First-principles data

Calculations on scandium indium oxide (ScIn3O6) (space group R3, #146) with SevenNet-l3i5 (machine-learned potential) yield a cell volume per atom of 12.9 Å^3/atom.

With DFT-PBE, we obtain for HYO2 (space group Pmn21, #31) a cell volume per atom of 11.7 Å^3/atom.

When ScAs (Fm-3m) is measured, the volume is 20.39 Å³/atom (diffraction). With DFT (LDA), we obtain for B1 ScAs a cell volume per atom of 19.3 Å^3/atom.

Calculations on Fe6AlAsN2 (space group I-42m) with DFT-PBE yield a cell volume per atom of 10.5 Å^3/atom.

With DFT-PBEsol, we obtain for GaAl2AsSb2 (space group Imm2, #44) a cell volume per atom of 26.9 Å^3/atom.

Calculations on ordered Cs0.5Rb0.5 (space group P4/mmm, #123) with DFT-PBE yield a cell volume per atom of 103.1 Å^3/atom.

With DFT-PBEsol, we obtain for cristobalite-like GeSe2 (space group I-42d, #122) a cell volume per atom of 26.7 Å^3/atom.

Calculations on WAu intermetallic (space group Pm-3m, #221) with PET-OMat-S (machine-learned potential) yield a cell volume per atom of 16.8 Å^3/atom.

When SrCl2 (Fm-3m) is measured, the volume is 28.30 Å³/atom (diffraction). Calculations on strontium chloride (SrCl2) (space group Pnnm, #58) with DFT (r2SCAN) yield a cell volume per atom of 33.5 Å^3/atom.

With DFT-PBEsol, we obtain for ordered TiGe0.5Si1.5 (space group P2/c, #13) a cell volume per atom of 14.3 Å^3/atom.

Measurements on CuBiS2 (Pnma) find a volume of 21.85 Å³/atom (diffraction). Calculations on emplectite (CuBiS2) with PET-OMat-S (machine-learned potential) yield a cell volume per atom of 22.4 Å^3/atom.

With DFT-PBEsol, we obtain for ordered Cd0.2Mg0.8Te (space group Cm, #8) a cell volume per atom of 33.6 Å^3/atom.

When Ti2O3 (R-3c) is measured, the volume is 10.53 Å³/atom (diffraction). Calculations on corundum-type Ti2O3 (space group R-3c, #167) with DFT-PBE yield a cell volume per atom of 10.5 Å^3/atom.

With DFT-PBEsol, we obtain for ordered Na0.25Li0.75BO2 (space group P1, #1) a cell volume per atom of 10.4 Å^3/atom.

With DFT-PBEsol, we obtain for ordered Sn0.5Ge0.25Si0.25 (space group R3m, #160) a cell volume per atom of 27.8 Å^3/atom.

Calculations on PdPt3Se8 (space group R-3) with DFT-PBEsol yield a cell volume per atom of 19.3 Å^3/atom.